DFT results

## TiSnTeSSe2 (P1)
LDA results
highest zone-centre vibration of the computed cell: 427.6 cm⁻¹
energy of mixing from TiSnS2Se2 and TiSnTe2Se2 in the C2 structure: -1.161 meV/atom

## Mg2Cd2SSe3 (P3m1, no. 156)
LDA results
energy of formation: -0.9 eV/atom

## Li2SrGeS2Se2 (C2, no. 5), -2% (001) biaxial strain
r²SCAN+D3(BJ) results
theoretical smallest direct gap: 2.041 eV

## Al2Zn2Sr (P4/mmm, no. 123)
HSE06 results
volume: 21 Å³/atom

## BiAlMg2O6 (R3, no. 146)
r²SCAN results
theoretical smallest direct gap: 2.211 eV

## W2SeS2Te (Cm, no. 8), uniaxial [001] strain of -1%
r²SCAN+rVV10 results
lattice constant a: 27.21 Å
lattice constant b: 3.293 Å
lattice constant c: 5.608 Å
density: 8.582 g/cm³
mean distance to the nearest neighbour: 2.472 Å
shortest distance from W to its first shell of neighbours: 2.380 Å

## TiCd2Sn (P4/mmm), on the lattice of TiAu2Sn
r²SCAN results
phonon-limited resistivity at 300 K: 9 μΩ cm

## MoVAs2 (P-3m1, no. 164)
PBEsol results
bulk modulus: 181 GPa

## Mo2PtS3Se3 (P3m1, no. 156)
r²SCAN+rVV10 results
remark: without LO-TO splitting
top optical phonon: 355 cm-1

## W2Nb5 (R-3m, no. 166)
PBEsol results
theoretical band gap: 0.0 eV

## MoZrC2 (R3m, no. 160)
r²SCAN results
density: 7.514 g/cm³
mean distance to the nearest neighbour: 2.219 Å
lattice constant a: 3.138 Å
lattice constant c: 16.42 Å
mean distance from the Zr site to its 6 nearest neighbours: 2.330 Å

## Sn7S2Se2Te3 (C2/m, no. 12)
PET-OMAD-S (machine-learned potential) results
energy of formation: -0.4 eV/atom

## ordered SrTe0.2Se0.8 (I4/mmm, no. 139), under 1 GPa
revTPSS results
theoretical smallest direct gap: 1.949 eV

## chalcopyrite copper gallium selenide (I-42d, no. 122)
r²SCAN results
shear modulus (Hill average): 32.39 GPa
Young's modulus (Hill average): 84.16 GPa
elastic constant C11: 96.88 GPa
elastic constant C12: 55.58 GPa
elastic constant C13: 56.49 GPa

## Y6Cr2InN3 (C2/m)
HSE06 results
remark: not the ground state
theoretical band gap: 0.0 eV

## Cu3SrS3O (Pm, no. 6)
r²SCAN results
remark: doubtful: the cell and its end members may not have kept one structure
energy of mixing from SrCu3O4 and SrCu3S4 in the Cmmm structure: 65.01 meV/atom

## Ba2BN2Br (R-3m, no. 166), same cell size and shape as Ba2BN2Cl
PBEsol results
static permittivity: 8

## PbSr3Se4 (P4/mmm, no. 123), -0.5% (001) biaxial strain
PBEsol results
volume: 29 Å³/atom

## GaPbTlF6 (P3, no. 143)
PBEsol results
theoretical band gap: 4.4 eV

## hcp Ag (P63/mmc), +2% biaxial strain in the (11-20) plane, other dimensions held
EAM (force field) results
lowest optical phonon at the zone centre (negative if imaginary): 68.29 cm⁻¹

## Al4CO4 (aluminum tetraoxycarbide) (I-4, no. 82)
PBEsol results
volume: 12 Å³/atom
measured: Al4CO4 (Cmc21): volume = 12.46 Å³/atom (diffraction)

## CuSrSeF (P4/nmm, no. 129)
PBE0 results
theoretical smallest direct gap: 3.201 eV
measured: CuSrSeF (P4/nmm): band gap = 2.8 eV (film, UV-vis-NIR optical transmission)

## InAuZr4N2 (P-6m2, no. 187)
HSE06 results
energy of formation: -1.2 eV/atom

## KSbSe2 (C2/c, no. 15)
PBEsol results
bulk modulus: 16 GPa

## Ga3InPAs3 (R3m, no. 160), uniaxial [1-100] strain of +1%
PBEsol results
remark: doubtful: the gap is so narrow that the bands may be crossed or inverted
theoretical smallest direct gap: 0.038 eV

## V3SnN (Pm-3m)
HSE06 results
bulk modulus: 226 GPa

## kesterite-type NiCu2GeS4
r²SCAN results
density: 4.574 g/cm³
mean distance to the nearest neighbour: 2.222 Å
lattice constant a: 5.167 Å
lattice constant c: 10.52 Å
mean distance from the Ni site to its 4 nearest neighbours: 2.194 Å

## InZnHfSc (P4mm, no. 99)
PET-OMat-S (machine-learned potential) results
energy of formation: -0.3 eV/atom

## Cd2CsRbAs2 (P-3m1, no. 164)
r²SCAN+D3(BJ) results
remark: doubtful: it includes the strain energy of another functional's geometry
energy of formation: -0.5 eV/atom

## Zr2WRh (P4/mmm)
BLYP results
volume: 19 Å³/atom

## NiGe (nickel germanide) (P4/nmm, no. 129)
LAK results
theoretical band gap: 0.0 eV

## SnCr2FeO6 (R3, no. 146)
HSE06 results
net moment: 0.2 μB/atom